## NbTiMo2 (Fm-3m)
DFT-LDA results
density of states within about 0.2 eV of the Fermi level: 1.022 states/eV per atom
mean Fermi velocity: 5.316 10⁵ m/s

## rhombohedral Au5Pd (No. 155)
LDA (VWN) results
density of states within about 0.2 eV of the Fermi level: 0.321 states/eV per atom

## NbRuSi2 (I-4m2)
DFT (PBE) results
density of states within about 0.2 eV of the Fermi level: 0.789 states/eV per atom
mean Fermi velocity: 3.809 10⁵ m/s

## NiCuAl2 (P4/mmm)
DFT (PBEsol) results
density of states within about 0.2 eV of the Fermi level: 0.232 states/eV per atom
mean Fermi velocity: 8.836 10⁵ m/s
shear modulus (Hill average): 69.24 GPa
Young's modulus (Hill average): 180.4 GPa
elastic constant C11: 196.9 GPa
elastic constant C12: 131.9 GPa

## AuCu3-type YIn3 (Pm-3m), at 2 GPa
DFT (PBE) results
density of states within about 0.2 eV of the Fermi level: 0.445 states/eV per atom

## cubic TiLi2Al (No. 225)
r2SCAN meta-GGA results
density of states within about 0.2 eV of the Fermi level: 0.550 states/eV per atom
mean Fermi velocity: 3.544 10⁵ m/s
shear modulus (Hill average): 50.02 GPa
Young's modulus (Hill average): 118.3 GPa
elastic constant C11: 95.68 GPa
elastic constant C12: 45.15 GPa

## beta-cobalt monoaluminide, +1.6% (001) biaxial strain
DFT (PBE) results
density of states within about 0.2 eV of the Fermi level: 0.484 states/eV per atom
mean Fermi velocity: 2.974 10⁵ m/s
Drude plasma energy (mean over directions): 3.917 eV
Drude plasma energy (in the basal plane): 3.975 eV
Drude plasma energy (along c): 3.796 eV
resistivity times mean free path, ρλ (mean over directions): 16.88 10⁻¹⁶ Ω m²

## rhombohedral W3Nb2 (No. 166), same cell size and shape as W3Mo2
r2SCAN meta-GGA results
density of states within about 0.2 eV of the Fermi level: 0.430 states/eV per atom
Drude plasma energy (mean over directions): 7.204 eV
Drude plasma energy (in the basal plane): 7.276 eV
Drude plasma energy (along c): 7.056 eV
resistivity times mean free path, ρλ (mean over directions): 8.220 10⁻¹⁶ Ω m²
resistivity times mean free path, ρλ (in the basal plane): 8.288 10⁻¹⁶ Ω m²

## tetragonal titanium(II) hydride
r2SCAN meta-GGA results
density of states within about 0.2 eV of the Fermi level: 0.329 states/eV per atom

## tetragonal HfTaNb2N4 (No. 99)
DFT (PBEsol) results
density of states within about 0.2 eV of the Fermi level: 0.391 states/eV per atom
shear modulus (Hill average): 141.0 GPa
Young's modulus (Hill average): 368.9 GPa
elastic constant C11: 515.3 GPa
elastic constant C12: 289.1 GPa
elastic constant C13: 186.0 GPa

## fcc palladium, uniaxially strained by +2.4% along [001]
DFT (PBEsol) results
density of states within about 0.2 eV of the Fermi level: 2.123 states/eV per atom
mean Fermi velocity: 2.994 10⁵ m/s
Drude plasma energy (mean over directions): 7.463 eV
Drude plasma energy (in the basal plane): 7.472 eV
Drude plasma energy (along c): 7.444 eV
resistivity times mean free path, ρλ (mean over directions): 4.008 10⁻¹⁶ Ω m²
measured: unstrained Pd (Fm-3m): plasma energy = 6.5 eV (crystalline, Drude range up to 0.16 eV, damping 0.16 eV, optical), plasma energy = 5.67 eV (from infrared Drude fit, optical), plasma energy = 6.5 eV (crystalline, Drude fit)

## B2 ruthenium monosilicide
PW91 results
density of states within about 0.2 eV of the Fermi level: 0.131 states/eV per atom

## Mg2Pb (Fm-3m)
DFT (PBEsol) results
density of states within about 0.2 eV of the Fermi level: 0.098 states/eV per atom
shear modulus (Hill average): 22.76 GPa
Young's modulus (Hill average): 57.18 GPa
elastic constant C11: 65.39 GPa
elastic constant C12: 25.92 GPa
elastic constant C44: 25.04 GPa
measured: shear modulus = 28.3 GPa, Young's modulus = 68.2 GPa, C11 = 71.7 GPa, C12 = 22.1 GPa, C44 = 30.9 GPa

## trigonal TaWMo (No. 156)
AM05 results
density of states within about 0.2 eV of the Fermi level: 0.457 states/eV per atom
mean Fermi velocity: 7.537 10⁵ m/s

## tetragonal PtAgCu2 (No. 119)
r2SCAN meta-GGA results
density of states within about 0.2 eV of the Fermi level: 0.317 states/eV per atom
mean Fermi velocity: 8.474 10⁵ m/s
shear modulus (Hill average): 32.14 GPa
Young's modulus (Hill average): 90.57 GPa
elastic constant C11: 180.2 GPa
elastic constant C12: 166.3 GPa

## Ti2CGe MAX phase (P63/mmc), +1.5% uniaxial strain along [0001], other dimensions held
r2SCAN meta-GGA results
density of states within about 0.2 eV of the Fermi level: 0.397 states/eV per atom
energy relative to the unstrained cell: 2.883 meV/atom
uniaxial stress, positive in tension: 4.518 GPa

## cubic Ca3GeP (No. 221)
DFT (PBEsol) results
density of states within about 0.2 eV of the Fermi level: 0.907 states/eV per atom
shear modulus (Hill average): 23.11 GPa
Young's modulus (Hill average): 57.63 GPa
elastic constant C11: 90.57 GPa
elastic constant C12: 11.69 GPa
elastic constant C44: 15.91 GPa

## tetragonal NiRhAl2 (No. 123)
DFT (PBEsol) results
density of states within about 0.2 eV of the Fermi level: 0.414 states/eV per atom
mean Fermi velocity: 4.836 10⁵ m/s
shear modulus (Hill average): 85.83 GPa
Young's modulus (Hill average): 223.9 GPa
elastic constant C11: 265.6 GPa
elastic constant C12: 146.3 GPa

## alpha-elemental tin, under 0.5 GPa pressure
r2SCAN meta-GGA results
density of states within about 0.2 eV of the Fermi level: 0.027 states/eV per atom

## Zr2HfC3 (I4/mmm), on the lattice of Zr2TaC3
optB88-vdW results
density of states within about 0.2 eV of the Fermi level: 0.134 states/eV per atom

## γ-titanium monoaluminide (No. 123), under 8 GPa pressure
DFT (PBEsol) results
density of states within about 0.2 eV of the Fermi level: 0.886 states/eV per atom
mean Fermi velocity: 3.758 10⁵ m/s
shear modulus (Hill average): 78.22 GPa
Young's modulus (Hill average): 199.9 GPa
elastic constant C11: 246.4 GPa
elastic constant C12: 83.53 GPa
measured: TiAl (γ, P4/mmm) at ambient pressure: shear modulus = 75.7 GPa (298 K), Young's modulus = 170 GPa (298 K, approximate)

## Au (Fm-3m)
DFT-LDA results
density of states within about 0.2 eV of the Fermi level: 0.273 states/eV per atom
mean Fermi velocity: 13.85 10⁵ m/s
shear modulus (Hill average): 30.10 GPa
Young's modulus (Hill average): 85.78 GPa
elastic constant C11: 207.8 GPa
elastic constant C12: 182.4 GPa
measured: shear modulus = 27 GPa (approximate value), Young's modulus = 79 GPa, C11 = 186 GPa (fcc, single crystal, 298 K), C12 = 157 GPa (fcc)

## rhombohedral TaSiB2 (No. 166), same cell size and shape as TaSiC2
DFT (PBEsol) results
density of states within about 0.2 eV of the Fermi level: 0.481 states/eV per atom
mean Fermi velocity: 5.898 10⁵ m/s
Drude plasma energy (mean over directions): 7.216 eV
Drude plasma energy (in the basal plane): 7.368 eV
Drude plasma energy (along c): 6.902 eV
resistivity times mean free path, ρλ (mean over directions): 6.374 10⁻¹⁶ Ω m²

## trigonal Ag2H (No. 164)
RPBE results
density of states within about 0.2 eV of the Fermi level: 0.134 states/eV per atom

## C15 ZrMo2 (Fd-3m), +2.4% biaxial strain in the (001) plane
RPBE results
density of states within about 0.2 eV of the Fermi level: 0.572 states/eV per atom

## L10 PdCd
MS2 results
density of states within about 0.2 eV of the Fermi level: 0.251 states/eV per atom
mean Fermi velocity: 10.41 10⁵ m/s

## body-centered tetragonal indium metal, uniaxially strained by +1% along [100]
DFT (PBEsol) results
density of states within about 0.2 eV of the Fermi level: 0.444 states/eV per atom
mean Fermi velocity: 15.06 10⁵ m/s
Drude plasma energy (mean over directions): 10.78 eV
resistivity times mean free path, ρλ (mean over directions): 6.880 10⁻¹⁶ Ω m²
uniaxial stress, positive in tension: -0.022 GPa
measured: unstrained In (I4/mmm): plasma energy = 10.9 eV (unrestricted Drude plus two-Lorentz fit)

## trigonal RuMo (No. 164)
DFT-LDA results
density of states within about 0.2 eV of the Fermi level: 0.873 states/eV per atom
mean Fermi velocity: 4.525 10⁵ m/s

## hcp Mg (P63/mmc)
PW91 results
remark: doubtful
density of states within about 0.2 eV of the Fermi level: 0.381 states/eV per atom

## tetragonal CaCuO2 (No. 123), -1% (100) biaxial strain
DFT (PBEsol) results
density of states within about 0.2 eV of the Fermi level: 0.176 states/eV per atom
mean Fermi velocity: 6.673 10⁵ m/s
Drude plasma energy (mean over directions): 4.383 eV
resistivity times mean free path, ρλ (mean over directions): 18.05 10⁻¹⁶ Ω m²
energy relative to the unstrained cell: 1.740 meV/atom
mean in-plane stress, positive in tension: -2.478 GPa

## monoclinic CuAl (No. 10)
SCAN results
density of states within about 0.2 eV of the Fermi level: 0.312 states/eV per atom

## RuWMo2 (Fm-3m)
r2SCAN meta-GGA results
density of states within about 0.2 eV of the Fermi level: 1.181 states/eV per atom
mean Fermi velocity: 4.240 10⁵ m/s
shear modulus (Hill average): 99.14 GPa
Young's modulus (Hill average): 267.0 GPa
elastic constant C11: 397.3 GPa
elastic constant C12: 236.5 GPa